Computed values

1. HgSbP(11-20) in No. 156, 3.8 Å slab: HSE06 hybrid DFT calculated band gap 1.04 eV
2. Pt5AlSi in No. 123, Al-site Ga (Ga_Al), 1 in every 4 substituted: r2SCAN meta-GGA substitution energy 1.14 eV
3. Al3AsSb2 in No. 119: HISS calculated smallest direct gap 1.897 eV, hole mass (harmonic mean over directions) 0.235 m_e
4. MgPd6Zn5 in No. 65: r2SCAN+SOC density of states within about 0.4 eV of the Fermi level 0.247 states/eV per atom
5. ordered In0.2Ga0.8P(100) in No. 119, 3.9 Å slab: HSE06 hybrid DFT mean distance to the nearest neighbour 2.308 Å, distance between the film's outermost nuclei 2.730 Å, shortest distance between two atoms 2.279 Å
6. Cd2TaPd9 in No. 123: DFT (PBEsol) density of states within about 0.4 eV of the Fermi level 0.714 states/eV per atom
7. Fe2Co(10-10) in No. 164, 10.3 Å slab: DFT (PBEsol) work function 4.38 eV
8. BaTi2AlO6 in No. 8, neutral H interstitial defect (H_i), supercell of 30 atoms: HSE06 hybrid DFT calculated widest gap near the Fermi level 1.444 eV, net spin moment of the cell 2 μB
9. La6SnP2Se3 in No. 2, neutral P vacancy (V_P), 36-atom supercell, elemental reference states: DFT (PBEsol) formation energy 3.94 eV
10. 2H-ScCuO2, Sc-site Lu (Lu_Sc), 25% Lu doping: DD-PBE0 calculated widest gap near the Fermi level 3.949 eV, calculated gap between filled and empty levels 3.949 eV; vs measured: undoped ScCuO2 (phase not stated): optical gap 3.3 eV
11. Fe4Co5 in No. 139: r2SCAN meta-GGA lattice constant a 8.503 Å, lattice constant c 2.823 Å, density 8.430 g/cm³, mean distance to the nearest neighbour 2.442 Å, shortest distance between two atoms 2.436 Å
12. MgMn2F6(0001) in No. 148, 10.1 Å slab: HSE06 hybrid DFT ionization energy 7.88 eV
13. ordered Sn0.4Ge0.2Si0.4 in No. 1, Si-site As (As_Si) (site 2 of 4), 1 in every 12 substituted: SevenNet-l3i5+D3(BJ) (machine-learned potential) substitution energy 0.25 eV
14. Fe2Co3(0001) in No. 166, 12.1 Å slab: DFT (PBEsol) (remark: doubtful) magnetocrystalline anisotropy (positive for an easy axis) 0.008 meV/atom, magnetocrystalline anisotropy per area of the film (positive for an easy axis) 0.151 mJ/m²
15. Y2Ge3 in Immm: r2SCAN meta-GGA volume 21.8 Å³ per atom
16. CoNi2Cu3Al6 in No. 65: DFT-LDA density of states within about 0.4 eV of the Fermi level 0.337 states/eV per atom, largest spin moment on one atom 0.000 μB
17. Nb4WSi3 in No. 140: optB88-vdW (remark: doubtful: it includes the strain energy of another functional's geometry) formation energy -0.48 eV per atom
18. ordered FeGa0.2Al0.8 in No. 123: MACE-MPA-0 (machine-learned potential) elastic constant C44 132.9 GPa, Poisson's ratio (Hill average) 0.250, longitudinal speed of sound in a polycrystal 6.092 km/s, transverse speed of sound in a polycrystal 3.517 km/s, elastic Debye temperature 509.9 K
19. Li2TiF6 in P-31m: DFT-LDA (remark: doubtful) electron effective mass 7.75 electron masses
20. ordered Sn0.5Ge0.5Se0.125S0.125Te0.75 in No. 8: r2SCAN+rVV10 volume 28.7 Å³ per atom
21. Mg3IrAu2 in P4/mmm, (101) surface, 15.0 Å film: DFT-LDA calculated band gap 0.00 eV
22. LiO2Cl in No. 138: evGW0@r2SCAN calculated band gap 6.71 eV
23. Ta4Mo(0001) in No. 166, 4.7 Å slab: HSE06 hybrid DFT calculated band gap 0.00 eV
24. eulytite (Bi4Si3O12): HSE06 hybrid DFT lattice constant a 10.36 Å; vs measured: a = 10.278 Å (diffraction)
25. ordered LaPtSb0.5P0.5 in No. 156, neutral antisite P on the Pt sublattice (P_Pt) (next to 3 Sb), 24-atom supercell, elemental reference states: DFT-LDA (remark: doubtful: it includes the strain energy of another functional's geometry) formation energy 1.48 eV
26. ScRh3Si7 in R-3c, Ge substituting for Si (8-fold site), 1 in 28: r2SCAN meta-GGA density of states within about 0.4 eV of the Fermi level 0.194 states/eV per atom
27. ordered Cd0.625Hg0.375Se0.75Te0.25 in No. 1, neutral Se vacancy (V_Se) (site 3 of 6), supercell of 32 atoms: r2SCAN meta-GGA mean outward shift of the defect site's first shell of neighbours -0.315 Å, largest shift of a host atom 0.701 Å
28. SrY3Co in R-3m, Ni substituting for Co, 1 in 7: DFT (PBEsol) density of states within about 0.4 eV of the Fermi level 1.273 states/eV per atom
29. Cs3Rb2CuBi2 in No. 166: DFT (PBEsol) (remark: doubtful) mean electronic relative permittivity 8.124, long-wavelength refractive index (mean over directions) 2.850
30. 6H-PbI2, ultrathin sheet, 3-layer: r2SCAN+D3(BJ) cleavage energy 0.17 J/m²
31. Ti6Al2N in No. 164, Al-site Ga (Ga_Al), 1 in every 6 substituted: HISS (remark: doubtful: the cells may differ in a second way, such as a distortion that only some of them made, so their differences needn't come from the stated change) density of states within about 0.4 eV of the Fermi level 0.526 states/eV per atom
32. AuAg4Sn in No. 6: r2SCAN meta-GGA density of states within about 0.4 eV of the Fermi level 0.236 states/eV per atom